DFT (PBE) predicts that CaCdHg6S8 (P-42m, tetragonal) has a volume of 27.4 Å3/atom. PET-OMat-S (machine-learned potential) predicts that Mo6PtAl (Pm-3, cubic) (ε_[110] = -1.5%, uniaxial) has a volume of 15.5 Å3/atom. DFT (PBE) gives Sn2Ge2Se3Te (Pmmm) a volume of 26.7 Å3/atom. DFT (PBEsol) gives In3Al4P3As4 (R3m, rhombohedral) (at p = 3 GPa) a volume of 23.0 Å3/atom. CHGNet 0.3.0 (machine-learned potential) predicts that Nb2O5 (Pmmn, orthorhombic) (ε_[001] = +1%, uniaxial) has a volume of 14.7 Å3/atom. As measured, unstrained Nb2O5 (C2/c) has a volume of 11.91 Å³/atom (diffraction). revPBE+D3(BJ) gives LiGaSe2 (Ima2, orthorhombic) a volume of 22.1 Å3/atom. When LiGaSe2 (Pna21) is measured, the volume is 22.98 Å³/atom (diffraction). PBE+D3(BJ) predicts that GaB7N4P4 (Pmm2, orthorhombic) (at p = 2 GPa) has a volume of 11.7 Å3/atom. PET-OMAD-S (machine-learned potential) gives CaZn2N2 (P-3m1, trigonal) a volume of 12.1 Å3/atom.